Calculated properties

Experiment gives Er3Al5O12 (Ia-3d) a volume of 10.75 Å³/atom (295 K, diffraction). According to PBE0, erbium aluminum garnet (Er3Al5O12) has a V/N of 11 A^3/atom.
Experiment gives NbB (Cmcm) a = 3.296, b = 8.722, c = 3.165 Å (polycrystal, 295 K, powder X-ray diffraction, on the paper's own axes). According to MS2, CrB-type NbB has a unit cell dimension a of 3.301 Å, a b-axis length of 8.708 Å and a cell parameter along the c axis of 3.150 Å.
Measurements on LiBr (Fm-3m) find a cohesive energy of 622.48 kJ/mol, or 3.2258 eV per atom (standard enthalpy of atomisation at 298 K). At the RPA level, NaCl-type LiBr (geometry: r2SCAN) shows an energy of cohesion of 3.08 eV atom⁻¹.
At the r2SCAN0 level, tetragonal BaMoO4 (remark: of the electrons alone, at long wavelengths) shows a refractive index of 1.78 and a birefringence of 0.00713.
When Mn2Sb (P4/nmm) is measured, the saturation moment per atom is 0.624 μB (Cu2Sb (C38) type, extrapolated to 0 K, magnetization). At the r2SCAN+rVV10 level, tetragonal Mn2Sb (P4/nmm) shows a total magnetic moment per atom of 0.3 μB/atom.
As measured, KMo3O9 (C2/m) has a volume of 13.59 Å³/atom (diffraction). At the r²SCAN level, red bronze KMo3O9 (C2/m) shows a V/N of 14 A^3/atom.
Experiment gives MnCO3 (R-3c) an ordered moment of 5 μB (calcite, for Mn). At the optB88-vdW level, rhodochrosite (MnCO3) (R-3c) shows a spin moment per Mn atom of 4.17 μ_B.
According to SCAN, half-Heusler ErPdBi has a V/N of 24 A^3/atom.